Calculated properties

Crystal & Symmetry & System & Functional & Remark & Result & observed \\
\hline
In$_4$Al$_2$P$_3$Sb$_3$ & Cm & +2.4% uniaxial strain along [100] & PBEsol+D3(BJ) & - & theoretical band gap 0.00 eV & - \\
KNbO3 & Pm-3m & +1.2% uniaxial strain along [111] & r2SCAN & - & average volume per atom 12.8 A^3/atom & unstrained KNbO3 (P4mm): volume = 12.98 Å³/atom (diffraction) \\
GaAlB$_2$N$_4$ & P1 & P1 order with 58% unlike pairs & MS2 & doubtful: it includes the strain energy of another functional's geometry & energy relative to the Cm ordering with 54% unlike pairs -80.66 meV per atom & - \\
Cd2SeTe & C222 & P-4m2 order & PET-OMAD-S (machine-learned potential) & - & energy per atom referenced to the C222 atomic arrangement 4.543 meV per atom & - \\
Sb$_2$Se$_2$Te & R$\bar{3}$m & on the lattice of Ga2Se2Te & LDA & - & electronic density of states near the Fermi level (within about 0.2 eV) 0.199 states/eV per atom & - \\
Mg$_3$Hg$_2$ZnTe$_6$ & P3m1 & - & PBE & - & orientationally averaged effective hole mass (harmonic average) 0.203 m₀ & - \\
Ge$_6$O & P$\bar{3}$1c & - & PBE & - & theoretical band gap 0.00 eV & - \\
rock salt titanium nitride & - & +2% uniaxial strain along [001] & GFN1-xTB (tight binding) & - & strain energy 3.160 meV per atom; uniaxial tensile stress (negative in compression) 5.197 GPa & - \\
beta-tungsten disilicide & - & +2% biaxial strain in the (11-20) plane & PET-MAD-S 1.6 (machine-learned potential) & without LO-TO splitting & highest Γ-point phonon frequency 413 cm-1 & WSi2 (I4/mmm): highest zone-centre phonon = 450 cm⁻¹ (film, Raman scattering) \\
MgCdSSe & P3m1 & -2.4% biaxial strain in the (10-10) plane, other dimensions held & GW (G0W0 from PBE) & - & theoretical band gap 2.45 eV & - \\
Ta2TiVC4 & C2/m & - & PBE & - & theoretical band gap 0.00 eV & - \\
SiSb & Fm$\bar{3}$m & - & PBEsol & - & polycrystalline longitudinal sound velocity 5.033 km s⁻¹; polycrystalline transverse sound velocity 2.881 km s⁻¹; Debye characteristic temperature from elastic data 340.9 K & - \\
Pb2ScNbO6 & P4/mmm & - & r2SCAN & - & heat of formation -2.52 eV atom⁻¹ & - \\
Zn$_3$SiO$_5$ & P4/nmm & - & PBEsol+D3(BJ) & doubtful: it includes the strain energy of another functional's geometry & heat of formation -1.92 eV atom⁻¹ & - \\
LuFe$_2$Ga$_2$Al & P6/mmm & - & PBE & - & heat of formation -0.31 eV atom⁻¹ & - \\
cubic perovskite potassium magnesium fluoride & - & -1% biaxial strain in the (110) plane & GW (G0W0 from PBE) & - & theoretical minimum direct band gap 11.46 eV & - \\
PtAg$_3$ & Pm$\bar{3}$m & - & r2SCAN & - & average volume per atom 16.7 A^3/atom & - \\
3R-silver indium oxide & - & - & PBEsol & - & theoretical minimum direct band gap 1.026 eV & smallest direct gap = 3.0 eV (3-layer polytype, powder, diffuse reflectance) \\
Ga2AlP3 & P3m1 & - & PBEsol & - & length of lattice vector a 3.855 Å; lattice constant c 18.87 Å; mass density 3.547 g/cc; mean nearest-neighbor separation 2.358 Å; smallest first-neighbour distance of gallium 2.353 Å; longest Ga–X distance (X = first-shell neighbor) 2.361 Å & - \\
K3Bi & Fm-3m & at 2 GPa & HSE06 & - & theoretical minimum direct band gap 1.288 eV & - \\
SrRuO3 & Pnma & +2.4% biaxial strain in the (100) plane & PBE & - & electronic density of states near the Fermi level (within about 0.4 eV) 0.851 states/eV per atom & - \\
rock salt vanadium nitride & - & - & r2SCAN & without LO-TO splitting & highest Γ-point phonon frequency 379 cm-1 & - \\
HZO & Pc & -1% biaxial strain in the (100) plane & r2SCAN & - & electron effective mass 1.66 m₀ & - \\
K$_2$PbCuCl$_6$ & Fm$\bar{3}$m & - & BLYP & doubtful & electronic density of states near the Fermi level (within about 0.2 eV) 0.199 states/eV per atom & - \\